DFT-LDA predicts that Cu4Al (space group C2/m) has a volume of 11.3 Å3/atom. GGA-PBEsol predicts that Cu2CdSiS4 (space group Pmn21) (+0.75% uniaxial strain along [010]) has a volume of 18.7 Å3/atom. In experiments on unstrained Cu2CdSiS4 (Pmn21), the volume is 19.24 Å³/atom (diffraction). DFT-LDA predicts that hexagonal TiGaB (space group #187) has a mean density of states in a window of roughly ±0.2 eV centred on E_F of 0.162 states/eV per atom, an average band velocity magnitude at E_F of 3.080 10⁵ m/s, a modulus of rigidity (Hill average) of 114.2 GPa, a Young's modulus E in the Hill approximation of 282.8 GPa, a single-crystal elastic constant C11 of 351.0 GPa and a single-crystal elastic constant C12 of 174.1 GPa. r²SCAN+D3(BJ) gives triclinic AsTeS2 (space group #1) a polycrystalline transverse sound velocity of 1.110 km s⁻¹ and a Debye temperature Θ_D from the average sound velocity of 119.1 K. HSE predicts that orthorhombic Ca3SSe2 (space group #71) has a calculated smallest valence-to-conduction band gap at the same k-point of 3.748 eV. rVV10 predicts that monoclinic SnBr2 (space group #12) has a frequency of the lowest Γ-point optical mode (negative values denote imaginary frequencies) of 24.52 cm⁻¹. PET-OMAD-S (machine-learned potential) gives beta-Be3N2 a volume of 6.8 Å3/atom. Experimentally, Be3N2 (Ia-3) has a volume of 6.75 Å³/atom (diffraction). PET-OMat-S (machine-learned potential) gives cubic ordered Hf0.25Zr0.75N (space group #221) (remark: without LO-TO splitting) a highest phonon wavenumber at q = 0 (without LO–TO splitting) of 474 cm⁻¹. r²SCAN predicts that monoclinic AgSbS (space group #12) has a mean S-site bond distance (CN = 5) of 2.756 Å. PBEsol+D3(BJ) predicts that trigonal Na6OTe2 (space group #164) (remark: doubtful: it includes the strain energy of another functional's geometry) has a formation energy from the elements of -1.06 eV per atom. GFN1-xTB (tight binding) gives GaAlP2 (space group P-4m2) a volume of 21.9 Å3/atom. HSE predicts that InYCu4 (space group F-43m) has a calculated E_gap of 0.00 eV.